DFT results

triiron silicide [No. 225] | OFR2 | volume: 10.6 Å³/atom; vs experiment: volume = 11.34 Å³/atom (diffraction)
double perovskite Ca2CrTaO6 | r2SCAN+U | net magnetic moment: 0.00 μB/atom
HgZn4Se4S [No. 44] | DFT (r2SCAN) | calculated band gap: 1.30 eV
ZnTiF6 [R-3], start: r²SCAN | G0W0 from r2SCAN | least direct gap by G0W0 from r2SCAN: 8.46 eV | excess of the least direct gap over the band gap by G0W0 from r2SCAN: 0.03 eV